Computed values

| Compound | Space group | Case | Functional | Result | lab value |
|---|---|---|---|---|---|
| Ge2Si3C3Sn2 | R3m | -2% biaxial strain in the (0001) plane | DFT (PBEsol) | cell parameter a 3.518 Å; length of lattice vector c 45.09 Å; theoretical density 5.184 g/cm^3; average nearest-neighbor distance ⟨dNN⟩ 2.085 Å; shortest Sn–X distance (X in the first shell) 2.164 Å; distance from Sn to its farthest first-shell neighbor 2.176 Å | - |
| ScN | Fm-3m | +1% uniaxial strain along [111] | DFT-LDA | cell parameter a 4.437 Å; theoretical density 4.483 g/cm^3; average nearest-neighbor distance ⟨dNN⟩ 2.219 Å; shortest N–X distance (X in the first shell) 2.219 Å; distance from N to its farthest first-shell neighbor 2.219 Å; strain averaged over the two transverse directions -0.189 % | unstrained ScN (NaCl type, Fm-3m): a = 4.496 Å (298 K), density 4.34 g/cm³ (298 K) |
| Fe2Pt3Ni3 | P-4m2 | - | DFT (PBE) | cell parameter a 3.728 Å; length of lattice vector c 7.562 Å; theoretical density 13.79 g/cm^3; average nearest-neighbor distance ⟨dNN⟩ 2.606 Å | - |
| Nb4AsP3 | C2 | +1.5% biaxial strain in the (001) plane | DFT (PBE) | cell parameter a 4.848 Å; unit cell dimension b 11.67 Å; length of lattice vector c 4.747 Å; theoretical density 6.671 g/cm^3; average nearest-neighbor distance ⟨dNN⟩ 2.554 Å; shortest Nb–X distance (X in the first shell) 2.540 Å | - |
| PdCoOSe | R3m | - | DFT (PBEsol) | cell parameter a 3.102 Å; length of lattice vector c 19.77 Å; theoretical density 7.873 g/cm^3; average nearest-neighbor distance ⟨dNN⟩ 2.051 Å; shortest Co–X distance (X in the first shell) 2.014 Å; distance from Co to its farthest first-shell neighbor 2.238 Å | - |
| SrPbGe2O6 | P4/mmm | +0.75% uniaxial strain along [001] | DFT (PBEsol) | cell parameter a 5.390 Å; length of lattice vector c 3.853 Å; theoretical density 7.952 g/cm^3; average nearest-neighbor distance ⟨dNN⟩ 2.067 Å; shortest Sr–X distance (X in the first shell) 2.689 Å; distance from Sr to its farthest first-shell neighbor 2.695 Å | - |
| YLuTa2O8 | P2 | +1% biaxial strain in the (001) plane | DFT (PBEsol) | cell parameter a 5.115 Å; unit cell dimension b 5.434 Å; length of lattice vector c 5.210 Å; theoretical density 8.698 g/cm^3; average nearest-neighbor distance ⟨dNN⟩ 1.975 Å; shortest O–X distance (X in the first shell) 1.879 Å | - |
| AgZnF3 | Cmcm | at 16 GPa | DFT (PBE) | cell parameter a 2.970 Å; unit cell dimension b 9.853 Å; length of lattice vector c 7.651 Å; theoretical density 6.829 g/cm^3; average nearest-neighbor distance ⟨dNN⟩ 2.090 Å; average distance from the Ag site to its 6 nearest neighbors 2.471 Å | - |
| YSc2InN4 | P2/m | +1% uniaxial strain along [001] | DFT (PBE) | cell parameter a 5.688 Å; unit cell dimension b 3.302 Å; length of lattice vector c 5.809 Å; theoretical density 5.672 g/cm^3; average nearest-neighbor distance ⟨dNN⟩ 2.303 Å; shortest In–X distance (X in the first shell) 2.369 Å | - |
| Sn3Si7 | R3m | - | r2SCAN meta-GGA | cell parameter a 4.089 Å; length of lattice vector c 50.28 Å; theoretical density 3.782 g/cm^3; average nearest-neighbor distance ⟨dNN⟩ 2.449 Å; shortest Sn–X distance (X in the first shell) 2.543 Å; distance from Sn to its farthest first-shell neighbor 2.610 Å | - |
| SrCu2O2 | I41/amd | +1% biaxial strain in the (110) plane | r2SCAN meta-GGA | cell parameter a 5.450 Å; length of lattice vector c 9.941 Å; theoretical density 5.552 g/cm^3; average nearest-neighbor distance ⟨dNN⟩ 1.973 Å; shortest O–X distance (X in the first shell) 1.846 Å; distance from O to its farthest first-shell neighbor 1.846 Å | unstrained SrCu2O2 (I41/amd): a = 5.48, c = 9.82 Å, density 5.54 g/cm³ (single crystal, X-ray density, X-ray diffraction) |
| InGaN2 | P-4m2 | -2% biaxial strain in the (001) plane | DFT (PBE) | cell parameter a 3.312 Å; length of lattice vector c 4.949 Å; theoretical density 6.500 g/cm^3; average nearest-neighbor distance ⟨dNN⟩ 2.028 Å; shortest Ga–X distance (X in the first shell) 1.985 Å; distance from Ga to its farthest first-shell neighbor 1.985 Å | - |